Calculated properties

DyFeO3 (Pnma) by r2SCAN+rVV10, with HSE06's ε∞ => static permittivity 26.8 [observed: static permittivity = 24.2 (along b, 2 K, LCR meter at 27 kHz)]
PbO (P4/nmm) by r2SCAN+D3 => static permittivity 15.5 [observed: static permittivity = 25.9 (tetragonal)]
Nb<sub>2</sub>Sr<sub>2</sub>O<sub>7</sub> (Cmc2<sub>1</sub>) by PBE0 => static permittivity 54.6 [observed: static permittivity = 42 (at 100 kHz)]
cristobalite-type BPO4 (I-4) by PBEsol => static permittivity 4.9
rock-salt LiI by r²SCAN => static permittivity 18.8 [observed: static permittivity = 16.85]
β-CdP2 (P43212) by HSEsol => static permittivity 9.8
rock-salt LiCl (Fm-3m) by r²SCAN => static permittivity 12.3 [observed: static permittivity = 10.83 (4.2 K)]
MgBaF<sub>4</sub> (Cmc2<sub>1</sub>) by LDA => static permittivity 10.6 [observed: MgBaF4 (Cmc21): static permittivity = 10 (film)]
VMg<sub>2</sub>BiO<sub>6</sub> (Pnma) by revPBE+D3 => static permittivity 13.2
Al<sub>2</sub>ZnO<sub>4</sub> spinel (Fd-3m) by r2SCAN+D3 => static permittivity 8.4 [observed: static permittivity = 8.5 (spinel, ceramic, microwave frequency)]
Ga<sub>5</sub>Y<sub>3</sub>O<sub>12</sub> (Ia-3d) by revPBE => static permittivity 15.2 [observed: static permittivity = 11.56 (ceramic, sintered at 1500 C)]
monoclinic SmPO<sub>4</sub> by RPBE => static permittivity 13.8 [observed: static permittivity = 11.1 (ceramic, at microwave frequency)]
cubic BAs (F-43m) by r2SCAN0 => static permittivity 8.7
Ba5Ta4O15 (P-3m1) by r2SCAN0 => static permittivity 34.9 [observed: static permittivity = 30.2 (powder, microwave dielectric resonator)]
inverse perovskite BaLiF<sub>3</sub> by PBE => static permittivity 19.3 [observed: static permittivity = 11.71 (cubic)]
W<sub>2</sub>Na<sub>2</sub>O<sub>7</sub> (Cmce) by PBE0 => static permittivity 8.7 [observed: static permittivity = 8.1 (ceramic, microwave frequency)]
rock-salt SrS (Fm-3m) by PBE => static permittivity 11.9 [observed: static permittivity = 9.4]
rock-salt BaS (Fm-3m) by r2SCAN+D4 => static permittivity 12.9 [observed: static permittivity = 11.3]
paraelectric SbSI (Pnma) by revPBE+D3 => static permittivity 49.0 [observed: SbSI (phase not stated): static permittivity = 2000 (273 K, at 100 kHz)]
barite-type PbSO<sub>4</sub> by r²SCAN => static permittivity 43.2 [observed: static permittivity = 14.3 (293 K)]
zinc-blende GaSb (F-43m) by r2SCAN+D3 => static permittivity 16.2 [observed: static permittivity = 15.7 (cubic)]
columbite Nb<sub>2</sub>MgO<sub>6</sub> by PBE => static permittivity 24.3 [observed: static permittivity = 21.7 (powder, microwave dielectric measurement)]
perovskite CoRbF<sub>3</sub> by r2SCAN+U, with HSE06's ε∞ => static permittivity 6.2 [observed: static permittivity = 6.14 (capacitance at 100 kHz)]
K2NiF4-type TiSr<sub>2</sub>O<sub>4</sub> by r2SCAN+rVV10 => static permittivity 49.5 [observed: static permittivity = 39.41 (tetragonal Ruddlesden-Popper n=1, ceramic, Hakki-Coleman dielectric resonator)]